Simulation summary

| Formula | Space group | System | Method | Remark | Result | measured |
|---|---|---|---|---|---|---|
| (130)-oriented orthorhombic Ba1 In4 O7 surface | Cmcm | - | r2SCAN | - | γ_surf 0.7 J/m^2 | - |
| AlB2-type TiB2 | P6/mmm | hydrogen at an interstitial site | revTPSS | - | difference in total cell magnetic moment (with minus without one interstitial H atom) 0.00 μ_B | - |
| orthorhombic Ba11 O28 Ti8 | Pmmm | - | r2SCAN+U+rVV10 | - | density ρ 5.76 g cm⁻³; E_hull (compound itself excluded from the hull) 59 meV/atom | - |
| monoclinic Ni2 Y1 Zr1 | P2_1/m | - | r2SCAN | - | modulus of rigidity 30 GPa; Young's modulus 83 GPa | - |
| tetragonal In1 Zr3 | I4/mmm | - | r2SCAN | - | average volume per atom 23 Å^3/atom | In1 Zr3 (Pm-3m): volume = 22.18 Å³/atom (diffraction) |
| monoclinic In1 La47 N1 Ni15 | Cm | - | r2SCAN | - | density ρ 6.48 g cm⁻³; E_hull (compound itself excluded from the hull) 36 meV/atom; cohesive energy Ec 4.29 eV/atom; total DOS at the Fermi energy 1.02 per eV per atom | - |
| Au2InBi2 | P63/mmc | (0001) surface | r2SCAN+rVV10 | - | γ_surf 0.6 J/m^2 | - |
| trigonal Ni1 Pt2 | P-3m1 | - | r2SCAN+rVV10 | - | magnetic moment per atom 0.0 μB per atom | - |
| monoclinic H4 Mn1 O5 P2 | Cc | - | r2SCAN+U+rVV10 | - | modulus of rigidity 7 GPa; Young's modulus 20 GPa | - |
| monoclinic Au2 O48 Sn17 Ti5 | C2 | - | r2SCANh | - | average volume per atom 12 Å^3/atom | - |
| rhombohedral Lu1 Mg45 Y12 | R3m | hydrogen at an interstitial site | r2SCAN | - | single-atom hydrogen binding energy in the host 1.17 eV; lattice volume expansion due to a single hydrogen interstitial 0.2 Å3; difference in total cell magnetic moment (with minus without one interstitial H atom) 0.00 μ_B | - |
| triclinic Ir1 O47 Zr24 | P1 | - | r2SCAN | - | theoretical VBM–CBM gap 1.0 eV | - |
| V2Tc2Si | I4/mmm | (110) surface | r2SCAN | - | γ_surf 2.5 J/m^2 | - |
| triclinic Ba1 O15 Tl3 V5 | P-1 | - | a learned potential, on slabs that it relaxed and DFT didn't | - | weighted surface energy ⟨γ⟩ from the Wulff construction (slabs optimised with an ML potential, not with DFT) 0.40 J/m^2; Wulff area fraction of the main facet family from slabs relaxed with a machine-learning potential but not with DFT 35 %; flatness of the Wulff construction from slabs optimized with a machine-learned interatomic potential and not with DFT 1.3; elongation of the Wulff polyhedron based on surface slabs relaxed by a machine-learned force field instead of DFT 1.54; Wulff shape sphericity (MLIP-relaxed slabs, no DFT relaxation) 0.86 | - |
| Mg2Zn3TeS4 | P1 | - | the study of doping limits (r2SCAN, against HSE06's band edges) | - | n-type doping limit (E_CBM − EF) 0.28 eV; lowest Fermi level attainable by p-type doping, referenced to the VBM 0.20 eV | - |
| hexagonal Sn1 Zr2 | P-62m | - | r2SCAN | - | magnetic moment per atom 0.0 μB per atom | - |
| Ni3CoTe8 | P-3m1 | - | r2SCAN+rVV10 | - | ΔEf -0.2 eV/atom | - |
| tetragonal Ge1 Na2 Te4 Zn1 | I-4 | - | r2SCAN | - | ΔEf -0.6 eV/atom | - |
| Hf3O3N2 | Cmc21 | (100) surface | r2SCAN | - | γ_surf 1.3 J/m^2 | - |
| orthorhombic Al1 Ge8 Pr12 Si3 | Amm2 | - | r2SCAN | - | density ρ 6.40 g cm⁻³; E_hull (compound itself excluded from the hull) 21 meV/atom; total DOS at the Fermi energy 0.50 per eV per atom | - |
| monoclinic O3 Pt1 Se1 | P2_1/m | - | HSE06+D3 | - | theoretical VBM–CBM gap 3.4 eV | - |
| trigonal B2 Br4 Cd1 Dy3 F1 H8 O2 | P3 | - | r2SCAN+rVV10 | or more | electron effective mass in the heaviest direction 50 m₀; mh* along the heaviest direction 50 m₀ | - |
| (001)-oriented orthorhombic Ba1 Lu1 Se1 Sn2 Y1 surface | Amm2 | - | r2SCAN+rVV10 | - | γ_surf 0.6 J/m^2 | - |
| orthorhombic S16 W9 | Cmcm | - | r2SCAN+rVV10 | - | theoretical VBM–CBM gap 0.8 eV | - |
| orthorhombic B2 Ga1 Mo2 | Pmmn | start: r²SCAN | G0W0 from r2SCAN | - | G0W0 quasiparticle weight at the Fermi level (r2SCAN starting point) 0.72; quasiparticle band narrowing at the Fermi energy (G₀W₀ on top of r²SCAN) 1 %; width of the occupied bands in r²SCAN-based single-shot GW 13.69 eV | - |
| NaNb3N4 | P-3m1 | (01-12) surface | r2SCAN | - | vacuum work function 3.7 eV | - |
| hexagonal Ga1 Pt1 Zn2 | P6_3/mmc | - | r2SCAN+rVV10 | - | average volume per atom 15 Å^3/atom | - |
| tetragonal Ga2 S3 | I-4 | - | DD-r2SCANH with spin-orbit coupling | - | DD-r²SCANH Eg(min. direct) − Eg(fundamental) 0.01 eV | - |
| (110)-oriented cubic Si1 W1 surface | P2_13 | - | r2SCAN | - | vacuum work function 4.9 eV | - |
| monoclinic Cr3 Hf1 In2 Se16 Ti2 Tl4 | C2 | - | r2SCAN | the magnetic order is undecided | maximum local moment m_max 2.91 μ_B; μ_0M_s 0.00 T; abs(P(EF)) 0.00 %; ferromagnetic stabilization energy relative to the lowest competing magnetic order -2 meV per magnetic atom | - |
| monoclinic B6 O12 U1 | Pc | - | r2SCAN | - | density ρ 3.46 g cm⁻³; E_hull (compound itself excluded from the hull) 37 meV/atom; cohesive energy Ec 6.70 eV/atom | - |
| tetragonal Mo3 O12 Yb2 | P-42_1m | - | r2SCAN | - | bulk modulus B0 69 GPa | - |